{"compound": "YMgBiSb", "space_group": "P4/nmm", "system": "neutral Y vacancy (V_Y), 32-atom cell, μi = μi(pure element)", "method": "MACE-MPA-0 (machine-learned potential)", "E_f [eV]": 1.6}
{"compound": "TaNbN2", "space_group": "P-6", "system": "C substituting for N, 1 in 18", "method": "DFT (PBE)", "remark": "doubtful: it includes the strain energy of another functional's geometry", "substitutional energy [eV]": 1.4}
{"compound": "TiReSi", "space_group": "P-62m", "system": "neutral Ti vacancy (V_Ti), 27-atom simulation cell", "method": "WC", "average DOS within approximately ±0.4 eV of the Fermi level [states/eV per atom]": 0.508}
{"compound": "TiMo", "space_group": "P21/m", "system": "(001) surface, 20.2 Å film", "method": "DFT (PBE)", "average DOS within approximately ±0.2 eV of the Fermi level [states/eV per atom]": 1.264}
{"compound": "indium(II) selenide (InSe)", "space_group": "R3m", "system": "nanosheet, N = 3 layers", "method": "PBE0@PBE", "ionization potential (IP) [eV]": 6.1}
{"compound": "InGaAlAs3(11-20) slab", "space_group": "P3m1", "system": "film thickness 8.3 Å", "method": "DFT-LDA", "ionization potential (IP) [eV]": 5.2}
{"compound": "Ga3PBi2", "space_group": "Imm2", "method": "DFT-LDA", "average DOS within approximately ±0.2 eV of the Fermi level [states/eV per atom]": 0.071}
{"compound": "CoNb3S6", "space_group": "P6322", "method": "RPBE", "average DOS within approximately ±0.4 eV of the Fermi level [states/eV per atom]": 0.474}
{"compound": "HfZrNi2Sn2(11-20) slab", "space_group": "R3m", "system": "film thickness 4.3 Å", "method": "DFT (PBE)", "ionization potential (IP) [eV]": 4.1}
{"compound": "LuReNiAl", "space_group": "F-43m", "method": "PBE+rVV10L", "remark": "doubtful: it includes the strain energy of another functional's geometry", "ΔHf [eV/atom]": 0.0}
{"compound": "BiAs7", "space_group": "R3m", "method": "r2SCAN+D3(BJ)", "remark": "doubtful: it relaxed to a cell whose proportions differ from the given one's by over 8%", "average DOS within approximately ±0.4 eV of the Fermi level [states/eV per atom]": 0.139, "alloy formation energy referenced to the R-3m phases of bismuth and arsenic [meV/atom]": 31.25}
{"compound": "NaCu3TiSe4", "space_group": "P-43m", "system": "Na-site K (K_Na), 1-in-4 replacement", "method": "DFT (PBE)", "length of lattice vector a [Å]": 5.964, "avg. dopant–NN distance (4 neighbors) [Å]": 2.908, "ΔV/V (per-atom volumes) [%]": 2.419}
{"compound": "WMo", "space_group": "Cmmm", "system": "(010) surface, 6.7 Å film", "method": "SevenNet-0 (machine-learned potential)", "surface energy γ [J m-2]": 3.5}
{"compound": "aluminium arsenide (AlAs)", "system": "Al-site Ga (Ga_Al), 1-in-27 replacement", "method": "DFT (PBE)", "substitutional energy [eV]": 0.3}
{"compound": "B27 titanium monosilicide(100) slab", "system": "film thickness 6.5 Å", "method": "DFT (PBE)", "remark": "doubtful", "vacuum work function [eV]": 3.0}
{"compound": "2H-molybdenum(IV) telluride", "space_group": "P63/mmc", "system": "nanosheet, N = 2 layers", "method": "DFT (r2SCAN)", "EA [eV]": 3.9, "observed": "MoTe2 (P63/mmc): electron affinity 4.14 eV (film, 5.6 nm, UPS valence edge combined with the Tauc gap)"}
{"compound": "CsRbTeSe4", "space_group": "Cm", "method": "MS2", "remark": "doubtful", "directionally averaged hole effective mass (harmonic mean) [m_e]": 0.786}
{"compound": "W2Mo5", "system": "(0001)-oriented slab, approximately 13 Å thick, {111} in cubic notation, with niobium replacing the outermost molybdenum", "method": "DFT (PBEsol)", "mean NN distance [Å]": 2.632, "out-of-plane distance between the outermost atoms [Å]": 11.48, "first-neighbor distance from a substitutional site to the film's host atoms [Å]": 2.599}
{"compound": "CuZnS2", "space_group": "P3m1", "system": "neutral Li interstitial (Li_i), referenced to the elemental phases, 36 atoms per supercell, biaxial ε∥ = +2% in (0001)", "method": "DFT (PBE)", "remark": "doubtful: it includes the strain energy of another functional's geometry", "E_f [eV]": -1.9}
{"compound": "Ga2Al3P4As(010) slab", "space_group": "Cm", "system": "film thickness 5.8 Å", "method": "revPBE", "EA [eV]": 4.9}
{"compound": "Mo2SeTe3", "system": "nanosheet", "method": "DFT (PBEsol)", "length of lattice vector a [Å]": 3.347, "unit cell dimension b [Å]": 6.145, "mean NN distance [Å]": 2.660, "out-of-plane distance between the outermost atoms [Å]": 4.116, "mean interatomic distance between molybdenum and its 8 nearest neighbouring atoms [Å]": 2.731}
{"compound": "W2S3Se", "space_group": "Cm", "system": "nanosheet, N = 2 layers", "method": "rev-vdW-DF2", "remark": "doubtful", "EA [eV]": 3.8}
{"compound": "W4Ge3Si5", "space_group": "Cm", "system": "neutral H interstitial (H_i), 36-atom cell, μi = μi(pure element)", "method": "DFT (PBEsol)", "E_f [eV]": 1.1}
{"compound": "AuCdSb", "space_group": "F-43m", "system": "neutral Cd self-interstitial (Cd_i), 24-atom simulation cell", "method": "DFT (PBEsol)", "remark": "doubtful: the average over energy may be far from the value at the Fermi level itself, and can even change the other way", "average DOS within approximately ±0.4 eV of the Fermi level [states/eV per atom]": 0.337}
{"compound": "common salt (NaCl)", "system": "(001)-oriented surface, film thickness 5.6 Å", "method": "PBE0@PBE", "calculated bandgap [eV]": 7.2, "observed": "bulk NaCl (Fm-3m): band gap 8.7 eV (single crystal, direct)"}
{"compound": "Co3NiHfZrSi4", "space_group": "P2", "method": "DFT (PBE)", "remark": "doubtful: it includes the strain energy of another functional's geometry", "ΔH_mix relative to Co4HfZrSi4 (Cmmm) and Ni4HfZrSi4 (Cmmm) [meV/atom]": 8.981}
{"compound": "Li2InGaO4", "space_group": "P-3m1", "method": "GW (G0W0@PBEsol)", "calculated bandgap [eV]": 3.5}
{"compound": "In2NP(110) slab", "space_group": "Pmc21", "system": "film thickness 16.6 Å", "method": "hybrid DFT (HSE06)", "ionization potential (IP) [eV]": 5.6}
{"compound": "Heusler Co2FeGe(110) slab", "system": "film thickness 6.0 Å", "method": "DFT (PBEsol)", "mean NN distance [Å]": 2.394, "film thickness t from the outermost nuclear positions [Å]": 4.247, "minimum interatomic distance [Å]": 2.348}
{"compound": "SrCa(110) slab", "space_group": "P4/mmm", "system": "film thickness 14.4 Å", "method": "DFT (PBEsol)", "surface energy γ [J m-2]": 0.6}
{"compound": "In2AlN3", "space_group": "P3m1", "system": "Al-site Pb (Pb_Al) (site 2 of 2), 1-in-6 replacement", "method": "DFT (PBEsol)", "substitutional energy [eV]": 3.8}
{"compound": "Mg3Au", "system": "(0001)-oriented slab, with a thickness of about 13 Å", "method": "DFT (PBE)", "length of lattice vector a [Å]": 4.697, "mean NN distance [Å]": 2.770, "out-of-plane distance between the outermost atoms [Å]": 11.31}